DFT results

Calculations on a freestanding sheet of copper(II) oxide with DFT (PBEsol) (remark: without LO-TO splitting) yield a highest-frequency Γ mode without LO–TO splitting of 607 cm^-1.

With PET-OMat-S (machine-learned potential), we obtain for B2 AuZn (remark: without LO-TO splitting) a highest-frequency Γ mode without LO–TO splitting of 129 cm^-1.

With CHGNet 0.3.0 (machine-learned potential), we obtain for zirconium oxysulfide (F-43m) (remark: without LO-TO splitting) a highest-frequency Γ mode without LO–TO splitting of 390 cm^-1.

Calculations on Ga1 In2 O6 Sc1 (P-6m2) with MACE-MPA-0 (machine-learned potential) (remark: without LO-TO splitting) yield a highest-frequency Γ mode without LO–TO splitting of 603 cm^-1.

Calculations on beta-cuprous chloride (biaxial ε_∥ = +3%, (0001) plane) with PET-OMat-S (machine-learned potential) (remark: without LO-TO splitting) yield a highest-frequency Γ mode without LO–TO splitting of 242 cm^-1. Experimentally, unstrained CuCl (F-43m) has a highest zone-centre phonon of 166 cm⁻¹ (4.2 K, inelastic neutron scattering).

With MACE-MPA-0 (machine-learned potential), we obtain for La1 Li1 O7 P2 (I-4m2) (remark: without LO-TO splitting) a highest-frequency Γ mode without LO–TO splitting of 1205 cm^-1.

With CHGNet 0.3.0+D3(BJ) (machine-learned potential), we obtain for ordered Ga0.5Al0.5Sb (R3m) (remark: without LO-TO splitting) a highest-frequency Γ mode without LO–TO splitting of 280 cm^-1.

With EAM (force field), we obtain for CoAg3 (P-6m2) (remark: without LO-TO splitting) a highest-frequency Γ mode without LO–TO splitting of 228 cm^-1.

With MACE-MPA-0 (machine-learned potential), we obtain for Cd1 Pb1 S4 Sn2 (C2/m) (remark: without LO-TO splitting) a highest-frequency Γ mode without LO–TO splitting of 254 cm^-1.

With DFT (r2SCAN), we obtain for ordered Mg0.25Hg0.75O (P3m1) (remark: without LO-TO splitting) a highest-frequency Γ mode without LO–TO splitting of 599 cm^-1.

With SevenNet-0 (machine-learned potential), we obtain for Pd2AuAg (Pmm2) (remark: without LO-TO splitting) a highest-frequency Γ mode without LO–TO splitting of 167 cm^-1.

With MACE-MPA-0+D3(BJ) (machine-learned potential), we obtain for ordered HgSe0.25Te0.75 (R3m) (remark: without LO-TO splitting) a highest-frequency Γ mode without LO–TO splitting of 154 cm^-1.

With MACE-MPA-0 (machine-learned potential), we obtain for MnFePtPd (P4mm) (remark: not the ground state; without LO-TO splitting) a highest-frequency Γ mode without LO–TO splitting of 230 cm^-1.

With GFN1-xTB (tight binding), we obtain for ordered Si0.5Ge0.5 (R-3m) (remark: without LO-TO splitting) a highest-frequency Γ mode without LO–TO splitting of 435 cm^-1. As measured, Si0.5Ge0.5 (diamond-type random alloy, Fd-3m) has a highest zone-centre phonon of 490 cm⁻¹ (film, 300 K, Raman scattering).

Calculations on cuprous aluminate (P3m1) with SevenNet-0 (machine-learned potential) (remark: without LO-TO splitting) yield a highest-frequency Γ mode without LO–TO splitting of 818 cm^-1. Experimentally, CuAlO2 (delafossite 3R, R-3m) has a highest zone-centre phonon of 773 cm⁻¹ (powder, 300 K, Raman spectroscopy).

Calculations on magnesium germanium nitride (P3m1) with PBE+D3 (remark: without LO-TO splitting) yield a highest-frequency Γ mode without LO–TO splitting of 804 cm^-1.

With PET-OMAD-S (machine-learned potential), we obtain for Cl2 Na1 Tl1 (R-3m) (remark: without LO-TO splitting) a highest-frequency Γ mode without LO–TO splitting of 166 cm^-1.

Calculations on boron nitride (Fmm2) (-2% uniaxial deformation along [010]) with r2SCAN+rVV10 (remark: without LO-TO splitting) yield a highest-frequency Γ mode without LO–TO splitting of 1364 cm^-1. As measured, unstrained BN (hexagonal, AA' stacking, P63/mmc) has a highest zone-centre phonon of 1366 cm⁻¹ (Raman spectroscopy).

Calculations on anatase-type zirconium dioxide (I41/amd) (under biaxial strain of +3% in the (001) plane, other dimensions fixed) with DFT (PBEsol) (remark: without LO-TO splitting) yield a highest-frequency Γ mode without LO–TO splitting of 530 cm^-1. In the lab, unstrained ZrO2 (monoclinic, P21/c) shows a highest zone-centre phonon of 753 cm⁻¹ (powder, Raman spectroscopy).

Calculations on Fe1 Ru1 (Pm-3m) with DFT (PBE) (remark: without LO-TO splitting) yield a highest-frequency Γ mode without LO–TO splitting of 189 cm^-1.

Calculations on In4 S1 Se1 Te2 (Cm) with PET-OMAD-S+D3(BJ) (machine-learned potential) (remark: without LO-TO splitting) yield a highest-frequency Γ mode without LO–TO splitting of 276 cm^-1.

With DFT (PBE), we obtain for ordered Sn0.25Ge0.75 (Cmcm) (remark: without LO-TO splitting) a highest-frequency Γ mode without LO–TO splitting of 252 cm^-1.

With DFT-LDA, we obtain for L10 PtZn (P4/mmm) (biaxial ε_∥ = +1%, (001) plane) (remark: without LO-TO splitting) a highest-frequency Γ mode without LO–TO splitting of 212 cm^-1.

Calculations on BaAl2TiO6 (R32) with DFT (PBE) (remark: without LO-TO splitting) yield a highest-frequency Γ mode without LO–TO splitting of 771 cm^-1.